Simulation summary

Mn₃Ga₂Al (Cmmm); r2SCAN+rVV10; near-Fermi-level density of states (DOS, window half-width ≈ 0.2 eV) 0.443 states/eV per atom; electron spin polarization in an energy window around EF -33.82 %; largest on-site spin moment 2.971 μ_B
Ti₂Al (P6₃/mmc); AM05; near-Fermi-level density of states (DOS, window half-width ≈ 0.2 eV) 1.131 states/eV per atom
CrB-type CaSi (Cmcm), -3% uniaxial strain along [100], other dimensions held; HSE06 (remark: without LO-TO splitting); maximum zone-center phonon frequency (no LO-TO splitting) 394 cm^-1 [experiment: CaSi (Cmcm): highest zone-centre phonon 355.9 cm⁻¹ (film, micro-Raman at room temperature)]
HfSi2C3 (P3m1); PBEsol; harmonic average of the effective mass of holes over crystal directions 0.457 m₀
SrCuBi (P6₃/mmc); LDA; softest optical mode frequency at q = 0 (negative if unstable) 48.99 cm^-1
CsAg2Br3 (Immm); HSE06; V/N 33 Å^3/atom
RbZnI₃ (Cmc2₁); PBEsol; formation energy from the elements -1.1 eV per atom
Cu₃Te₂ (P4mm); AM05; formation energy from the elements 0.0 eV per atom